{"formula": "kalsilite KAlSiO4", "sg": "P31c, no. 159", "xc": "HSE06", "formation energy [eV per atom]": -2.90, "observed": "K2Al2Si2O8 (phase not stated): formation enthalpy = -1013.4 kcal/mol (298 K)"}
{"formula": "ScZr2Ga2", "sg": "P4/mbm", "case": "(001) surface", "xc": "r2SCAN", "surface energy γ [J/m2]": 1.89}
{"formula": "SrCdSi2P4", "sg": "I-4, no. 82", "xc": "r2SCANh", "magnetic moment per atom [μB per atom]": 0.00}
{"formula": "Ti6Zn5In", "sg": "P4/mmm, no. 123", "xc": "r2SCAN", "bulk modulus [GPa]": 121}
{"formula": "NbReSi", "sg": "Ima2", "xc": "r2SCAN", "atomic volume [Å3/atom]": 15.0}
{"formula": "columbite ferrous niobate", "xc": "r2SCAN", "remark": "the magnetic order is undecided", "largest site-resolved magnetic moment [Bohr magnetons]": 3.43, "magnetization [T]": 0.45, "ferromagnetic stabilization energy relative to the lowest competing magnetic order [meV per magnetic atom]": 0.0, "observed": "ordered moment = 3.87 μB (for Fe, 4.2 K)"}
{"formula": "CdAl4As4Se", "sg": "Imm2", "xc": "r2SCAN", "formation energy [eV per atom]": -0.64}
{"formula": "K2PtBr4", "sg": "P4/mmm", "xc": "r2SCAN", "crystal density [g/cc]": 4.13, "signed distance to the hull of all other phases (positive above) [meV/atom]": 12, "cohesion energy [eV per atom]": 3.12}
{"formula": "ZrCoP", "sg": "Pnma, no. 62", "case": "(210) surface, no spin", "xc": "r2SCAN+rVV10", "work function Φ [eV]": 4.01}
{"formula": "K2GeSe3", "sg": "P-1", "xc": "r2SCAN+rVV10", "lattice thermal conductivity κa at room temperature from r2SCAN BTE calculations [W/mK]": 0.65, "lattice contribution to the thermal conductivity along b at room temperature (Boltzmann transport, r2SCAN meta-GGA) [W/mK]": 0.64, "κL along c at room temperature (r2SCAN-BTE) [W/mK]": 0.68, "phonon mean free path at 50% cumulative lattice thermal conductivity at room temperature (BTE, r2SCAN) [nm]": 9.3, "isotopically pure average lattice thermal conductivity at room temperature (r2SCAN, BTE) [W/mK]": 0.67, "fractional four-phonon contribution to the inverse lifetime of heat-carrying phonons at room temperature from Boltzmann transport theory at the r2SCAN level [%]": 14.5}
{"formula": "ι-Ce7O12", "xc": "r2SCAN+rVV10", "magnetic moment per atom [μB per atom]": 0.21}
{"formula": "SrMn3Al9", "sg": "C2/m", "xc": "r2SCAN, for the best-conducting or the mean polarisation", "remark": "above a zero of ε1 at 0.95 eV that is too damped to count", "first plasmon energy Ep (best-conducting or mean polarisation) [eV]": 15.67}
{"formula": "Li2SiS3", "sg": "Cmc2_1, no. 36", "xc": "HSE06", "calculated bandgap [eV]": 4.13}
{"formula": "PdAg4", "sg": "C2/m, no. 12", "xc": "r2SCAN", "crystal density [g/cc]": 10.59, "signed distance to the hull of all other phases (positive above) [meV/atom]": 36, "cohesion energy [eV per atom]": 3.13, "density of states at the Fermi energy [per eV per atom]": 0.27}
{"formula": "MgHg2Se3", "sg": "Imm2, no. 44", "xc": "r2SCANh", "calculated Eg^dir [eV]": 0.98, "calculated fundamental gap including spin–orbit effects [eV]": 0.89, "crystal density [g/cc]": 6.51, "signed distance to the hull of all other phases (positive above) [meV/atom]": 11}
{"formula": "Bi2O2Se (bismuth oxyselenide)", "sg": "I4/mmm, no. 139", "xc": "HSE06", "calculated Eg^dir [eV]": 2.19}
{"formula": "SrCaMgBi2", "sg": "Cmc2_1, no. 36", "xc": "r2SCAN+rVV10", "shear modulus G [GPa]": 24, "Young's modulus [GPa]": 58}
{"formula": "Cs2CdSnTe4", "sg": "I-4, no. 82", "xc": "HSE06", "calculated Eg^dir [eV]": 1.80}
{"formula": "Sc2Zr5O13", "sg": "R3, no. 146", "xc": "an optimally tuned hybrid (PBE-based, with a spin-orbit correction)", "calculated difference between the minimum direct gap and the fundamental gap with the optimally tuned hybrid functional [eV]": 0.11}
{"formula": "Sc2CoGe2", "sg": "C2/m, no. 12", "xc": "r2SCAN, from the optical spectrum", "plasma frequency of the conduction electrons [eV]": 1.82}
{"formula": "zircon-type lutetium(III) phosphate", "xc": "r2SCAN", "electronic part of the relative permittivity (εel)": 3.16, "lowest optical phonon frequency ω_opt(Γ) [cm^-1]": 119, "top of the phonon spectrum at Γ with the LO–TO correction applied [cm^-1]": 1195}
{"formula": "KInTe2", "sg": "I4/mcm, no. 140", "xc": "r2SCAN", "crystal density [g/cc]": 4.82, "signed distance to the hull of all other phases (positive above) [meV/atom]": -74, "cohesion energy [eV per atom]": 2.84}
{"formula": "V2O5 (divanadium pentoxide)", "sg": "Pmmn, no. 59", "xc": "HSE06", "remark": "without LO-TO splitting", "top zone-centre optical mode [cm^-1]": 1138, "observed": "highest zone-centre phonon = 996 cm⁻¹ (layered V2O5 (PDF 41-1426), powder, operando Raman spectroscopy)"}
{"formula": "TaNb2C3", "sg": "C2/m, no. 12", "xc": "r2SCAN, with independent particles", "film extinction coefficient at 365 nm": 1.47, "film RI at 365 nm": 3.15}